With PET-MAD-S 1.6 (machine-learned potential), we obtain for ZnAgGaTe3 (Cm, monoclinic) (remark: without LO-TO splitting) a highest optical phonon frequency at Γ of 206 cm⁻¹.
Calculations on PdNi2Ga (P4/mmm, tetragonal) with HISS (remark: doubtful: the cell isn't fully relaxed) yield a calculated bandgap energy of 0.00 eV.
With rVV10, we obtain for Si2S3 (R-3m, rhombohedral) (remark: doubtful: it relaxed to a cell whose proportions differ from the given one's by over 8%) an atomic volume of 18.0 Å^3/atom.
With HSE06, we obtain for Sr3Ca3GeO8 (C2/m) a calculated bandgap energy of 3.55 eV.
With HSE06, we obtain for Ruddlesden-Popper Ba2SnO4 (+3% shear deformation between [001] and [100]) a lowest zone-centre optic mode frequency (negative when imaginary) of 87.15 cm⁻¹.
Calculations on TaW2 (Fd-3m, cubic) with HISS yield a calculated bandgap energy of 0.00 eV.
Calculations on Si3Ge2Sn (I-4m2, tetragonal) (-1.2% strain applied along the [001] axis) with GFN1-xTB (tight binding) (remark: without LO-TO splitting) yield a highest optical phonon frequency at Γ of 421 cm⁻¹.
Calculations on LiZn2ScSe4 (I-42m, tetragonal) (pressurized to 1 GPa) with PBEsol0 (remark: without LO-TO splitting) yield a highest optical phonon frequency at Γ of 379 cm⁻¹.
With MACE-MPA-0 (machine-learned potential), we obtain for CsSnI3 (I4/mcm, tetragonal) an atomic volume of 48.9 Å^3/atom. Experimentally, CsSnI3 (Pnma) has a volume of 43.59 Å³/atom (300 K, diffraction).
Calculations on hexagonal VSi2 (+2.4% strain applied along the [11-20] axis) with r2SCAN yield an atomic volume of 12.7 Å^3/atom. In experiments on unstrained VSi2 (P6422), the volume is 12.82 Å³/atom (diffraction).
Calculations on Zn2GaAl (C2/m) (at 16 GPa) with HISS yield a calculated bandgap energy of 0.00 eV.
With r2SCAN, we obtain for Hf2TaMo3 (Cmm2) a density of 12.81 g/cm³, a mean distance to the closest neighbouring atom of 2.676 Å, a lattice parameter along the a axis of 3.251 Å, a length of lattice vector b of 4.861 Å, a unit-cell edge length c of 13.55 Å and a Hf-site bond distance averaged over the first neighbor shell of 3.029 Å.
Calculations on ordered LiIn0.5Ga0.5Se2 (I-4, tetragonal) (pressurized to 1.5 GPa) with r2SCAN yield a calculated direct gap Eg,dir of 2.488 eV.
Calculations on BaPbO3 (R-3, rhombohedral) with HSE06 yield an E_form of -1.64 eV per atom.
Calculations on cubic perovskite SrSiO3 (-1.6% strain applied along the [110] axis) with r2SCAN yield a lowest zone-centre optic mode frequency (negative when imaginary) of 254.6 cm⁻¹, a Tr(κL)/3 at 300 K of 17.54 W/(m K) and a directionally averaged lattice thermal conductivity at 300 K without isotope scattering of 17.65 W/(m K).
With PET-MAD-S 1.6 (machine-learned potential), we obtain for Ag2Cu (P4/nmm) an atomic volume of 15.4 Å^3/atom.